First-principles data

* α-zirconium nitride bromide, 2D form, N = 2 layers: DFT-LDA IP 6.63 eV
* tetragonal ScInN2 in I41/amd, (001) slab, d_slab = 4.5 Å: LAK calculated E_g^dir 1.032 eV
* tetragonal TiNb2CN2 in I4mm, neutral nitrogen vacancy (VN) (next to 2 Nb and 4 Ti), 30-site supercell: GGA-PBE average outward displacement of the defect's nearest neighbors 0.098 Å, max. displacement of host atoms 0.136 Å
* elemental tin (Sn), thin film exposing the (110) face, ≈12 Å thick, Sn → Si substitution at the outermost Sn sites: GGA-PBEsol work function 4.91 eV
* monoclinic W3MoS4O4 in Cm: DFT-LDA (remark: doubtful: it includes the strain energy of another functional's geometry) mixing energy relative to W3MoS8 and W3MoO8 in the Imm2 structure 45.56 meV/atom
* rock-salt rubidium chloride, (001) slab, d_slab = 6.7 Å: MS2 (remark: doubtful: it includes the strain energy of another functional's geometry) surface energy per unit area 0.12 J m⁻²
* monoclinic Sn2GeSiO8 in C2/m, neutral silicon antisite on the tin site (SiSn), 36-site supercell: r²SCAN average outward displacement of the defect's nearest neighbors -0.192 Å, max. displacement of host atoms 0.225 Å
* orthorhombic LaLuO2Cl2 in Imma: HSE06@PBE calculated electronic band gap 6.69 eV
* fluorite-type PtGa2, lead replacing platinum (PbPt), 1 out of 8: DFT-LDA electronic density of states near the Fermi level (within about 0.4 eV) 0.372 states/eV per atom
* rhombohedral ScGeBiTe4 in R3m, 2D form, 1-layer: rev-vdW-DF2 (remark: doubtful) EA 5.04 eV
* monoclinic GaAl3N4 in Cm, neutral nitrogen vacancy (VN) (site 6 of 8), 32-site supercell: HSE calculated maximum gap around the Fermi energy 2.833 eV, calculated gap between the highest occupied and lowest unoccupied levels 0.000 eV [measured: Al0.75Ga0.25N (alloy, wurtzite, P63mc): band gap 5.25 eV (film, 300 K, deep-UV photoluminescence)]
* O3-potassium chromium disulfide: GGA-PBE total magnetic moment per atom 0.75 Bohr magnetons per atom
* orthorhombic Ba2SiO4 in Pnma, neutral Ba vacancy (20-fold site), 28-atom cell: BLYP+D3 net spin magnetization integrated over the cell 2 Bohr magnetons, largest local spin magnetic moment μ_spin 0.452 Bohr magnetons
* hexagonal indium(II) telluride (InTe) in P63/mmc, 2D form, 1-layer: DFT-LDA (remark: doubtful: it includes the strain energy of another functional's geometry) formation energy per atom -0.22 eV per atom
* CoAgCu2 in P4/mmm: EAM (force field) elastic stiffness constant C44 58.05 GPa, isotropic Poisson ratio (VRH) 0.354, v_L (polycrystal) 4.299 km/s, transverse acoustic velocity v_T in polycrystalline form 2.044 km/s, θ_D from the mean sound velocity 288.3 K
* monoclinic In4GaAs2Sb3 in Cm, (010) slab, d_slab = 6.7 Å: r²SCAN surface energy per unit area 0.49 J m⁻²
* cubic Ca4Te3Se in Pm-3m, neutral tellurium antisite on the calcium site (TeCa) (next to 6 Te), supercell size: 32 atoms, reference: pure elements: GGA-PBEsol energy of formation 5.65 eV
* rhombohedral indium gallium zinc oxide (InGaZnO4) in R3m, neutral zinc antisite on the indium site (ZnIn), supercell size: 28 atoms, reference: pure elements: DFT-LDA (remark: doubtful: it includes the strain energy of another functional's geometry) energy of formation 2.71 eV
* tetragonal AuInSn2 in P4/mmm, (110) slab, d_slab = 4.8 Å: r²SCAN work function 4.26 eV
* TiTa3C4 in Pmmm, Sc substituting for Ta (site 2 of 2), 1 in 12: PET-OMat-S (machine-learned potential) substitutional energy -0.61 eV
* orthorhombic ditantalum pentoxide (Ta2O5) in Cmmm, arsenic replacing oxygen (AsO) (site 3 of 3), 1 out of 20: GGA-PBE net spin magnetization integrated over the cell 1 Bohr magnetons, largest local spin magnetic moment μ_spin 0.365 Bohr magnetons
* monoclinic dialuminum triselenide (Al2Se3) in Cc, (010) slab, d_slab = 10.0 Å: PBE0@PBE IP 6.94 eV
* scacchite (manganous chloride): rev-vdW-DF2 (remark: not the ground state) largest local spin magnetic moment μ_spin 4.435 Bohr magnetons
* Ga3PO7 in R3m: GGA-PBEsol a-axis lattice constant 7.918 Å, cell length c 6.762 Å [measured: a = 7.897, c = 6.757 Å (single crystal, 293 K, single-crystal XRD)]